Computed values

Q: What does LDA give for a sheet of Bi₃SbTe₆?
A: The calculated energy gap is 0.82 eV.

Measurements on SnSSe (alloy, P-3m1) find a band gap of 1.59 eV (nanostructure, diffuse reflectance).
Task: estimate the GW (G0W0@PBE) result for Janus SnSSe (space group P3m1) (-0.5% biaxial strain in the (0001) plane) (remark: doubtful: the step to a band edge, which was taken from another method's bands, may not hold here).
Answer: calculated energy gap 1.35 eV

Q: What does LAK give for CHfNW (space group No. 156) (lattice fixed to that of HfNbCN)?
A: The calculated energy gap is 0.00 eV.

Task: estimate the PBE result for a sheet of CdI₂.
Answer: calculated energy gap 2.48 eV

Q: What does PBE give for cubic F₆Rb₂Si (+1% uniaxial deformation along [001], cell otherwise fixed)?
A: The calculated energy gap is 6.89 eV.

In the lab, C (diamond, Fd-3m) at ambient pressure shows a band gap of 5.48 eV (0 K).
Q: What does HSE06@PBE give for C (space group No. 227) (pressurized to 3 GPa)?
A: The calculated energy gap is 5.27 eV.

Task: estimate the rSCAN result for Hf₅Li (space group No. 189).
Answer: calculated energy gap 0.00 eV

Task: estimate the PBEsol result for As₂F₁₂KRb (space group No. 2).
Answer: calculated energy gap 5.34 eV

Q: What does HSE06@PBE give for InAl3Sb4 (space group Pmm2) (-2.25% biaxial strain in the (100) plane)?
A: The calculated energy gap is 1.22 eV.

In the lab, unstrained NSc (Fm-3m) shows a band gap of 0.9 eV.
Task: estimate the B3LYP result for NSc (space group No. 186) (lattice fixed to that of InN).
Answer: calculated energy gap 4.37 eV

In the lab, Br6Cs2Pt (Fm-3m) shows an optical gap of 1.88 eV (powder).
Q: What does PBEsol give for vacancy-ordered double perovskite Br₆Cs₂Pt?
A: The calculated energy gap is 1.25 eV.

Measurements on GeS0.25Se0.75 (alloy, Pnma) find a band gap of 1.27 eV (nanostructure, diffuse reflectance).
Q: What does GLLB-SC give for ordered GeS₀.₂₅Se₀.₇₅ (space group No. 6)?
A: The calculated energy gap is 1.43 eV.

Experimentally, unstrained HfO2 (phase not stated) has a band gap of 5.9 eV.
Task: estimate the HSE06@PBE result for HfO2 (space group P42/nmc) (+4.5% biaxial strain in the (001) plane).
Answer: calculated energy gap 5.66 eV

Q: What does r²SCAN give for Al₂As₇Ga₂In₃ (space group No. 160) (biaxially strained by +1% in the (0001) plane)?
A: The calculated energy gap is 0.47 eV.

Experiment gives F2Mg (P42/mnm) a band gap of 12.4 eV (reflectance).
Q: What does PBE give for fluorite-type F₂Mg?
A: The calculated energy gap is 6.20 eV.

Experiment gives Cu2Te (phase not stated) an optical gap of 1.04 eV (optical).
Task: estimate the PBEsol result for Cu2Te (space group F-43m).
Answer: calculated energy gap 0.00 eV